tetragonal Cs3Co3FeO8 (P-4)
functional: r²SCAN+U
largest atomic moment: 3.58 μB
magnetisation: 0.08 T
lead of parallel spins over the best other order: -415.3 meV per magnetic atom

orthorhombic K2MnO3 (Cmcm)
functional: r²SCAN+U
largest atomic moment: 2.40 μB
magnetisation: 0.00 T
lead of parallel spins over the best other order: -11 meV per magnetic atom

TlNiCoSe2 (I-4m2)
functional: r²SCAN+rVV10
largest atomic moment: 1.97 μB
magnetisation: 0.00 T
size of the spin polarisation at Fermi level: 0.0 %
lead of parallel spins over the best other order: -12 meV per magnetic atom

tetragonal USbSe (P4/nmm)
functional: r²SCAN+rVV10
remark: the magnetic order is undecided
largest atomic moment: 2.57 μB
magnetisation: 0.42 T
size of the spin polarisation at Fermi level: 75 %
lead of parallel spins over the best other order: 2 meV per magnetic atom
measured: ordered moment = 1.5 μB (ZrSiS type, for U), saturation moment per atom = 0.56 μB (5 K, spontaneous moment from easy-axis magnetisation)

Rb2NiPtF6 (P4/mmm)
functional: r²SCAN+U
largest atomic moment: 1.71 μB
magnetisation: 0.00 T

tetragonal CsMnCoAs2 (P4/mmm)
functional: r²SCAN
largest atomic moment: 3.65 μB
magnetisation: 0.00 T
size of the spin polarisation at Fermi level: 0.0 %
lead of parallel spins over the best other order: -294 meV per magnetic atom

Li2VSiO5 (P4/nmm)
functional: r²SCAN
largest atomic moment: 0.70 μB
magnetisation: 0.00 T
lead of parallel spins over the best other order: -1 meV per magnetic atom
measured: ordered moment = 0.63 μB (for V, 1.44 K, neutron powder diffraction)

monoclinic TlCr3O8 (C2/m)
functional: r²SCAN+rVV10
largest atomic moment: 2.21 μB
magnetisation: 0.00 T
lead of parallel spins over the best other order: -9 meV per magnetic atom

MnI2 (P-3m1)
functional: r²SCAN+U+rVV10
largest atomic moment: 4.63 μB
magnetisation: 0.00 T
lead of parallel spins over the best other order: -1 meV per magnetic atom
measured: ordered moment = 4.6 μB (hexagonal, for Mn, neutron diffraction)

tetragonal GdCo2Ni2B4 (P42mc)
functional: r²SCAN
largest atomic moment: 7.01 μB
magnetisation: 0.00 T
size of the spin polarisation at Fermi level: 0.0 %
lead of parallel spins over the best other order: -5 meV per magnetic atom

trigonal CoRe2O8 (P-3m1)
functional: r²SCAN+U
remark: the magnetic order is undecided
largest atomic moment: 2.63 μB
magnetisation: 0.19 T
lead of parallel spins over the best other order: 0.0 meV per magnetic atom
measured: saturation moment per atom = 0.1818 μB (powder, 2 K, VSM M-H curve to 9 T)

orthorhombic EuAuIn2 (Cmcm)
functional: PBE
largest atomic moment: 6.79 μB
magnetisation: 0.81 T
size of the spin polarisation at Fermi level: 39 %
lead of parallel spins over the best other order: 3 meV per magnetic atom